Crystal, Symmetry, System, experiment, Functional, Remark, Result
hcp Ni, P63/mmc, -2.4% biaxial strain in the (11-20) plane, "unstrained Ni (Fm-3m): ordered moment = 0.62 μB (for Ni, neutron scattering)", DFT (PBEsol), -, "density of states within about 0.2 eV of the Fermi energy 1.964 states/eV per atom; Fermi-surface average of v_F 2.103 10⁵ m/s; spin polarization ratio near the Fermi energy -82.69 %; highest spin moment of any atom 0.618 Bohr magnetons; strain energy E_s 13.94 meV/atom; average in-plane normal stress (+ tensile, − compressive) -8.331 GPa"
Li4WO4, No. 87, -, -, MACE-MPA-0 (machine-learned potential), doubtful: it relaxed to a cell whose proportions differ from the given one's by over 8%, lowest ω_opt(Γ) (< 0 if imaginary) 176.3 cm-1
ordered Hf0.4Ti0.6N, No. 12, (001)-plane biaxial strain: +2%, -, r2SCAN meta-GGA, -, "average in-plane normal stress (+ tensile, − compressive) 10.60 GPa"
γ-GaSe, -, (0001)-plane biaxial strain: +1.5%, -, PBE+D3(BJ), -, "strain energy E_s 3.358 meV/atom; average in-plane normal stress (+ tensile, − compressive) 1.555 GPa"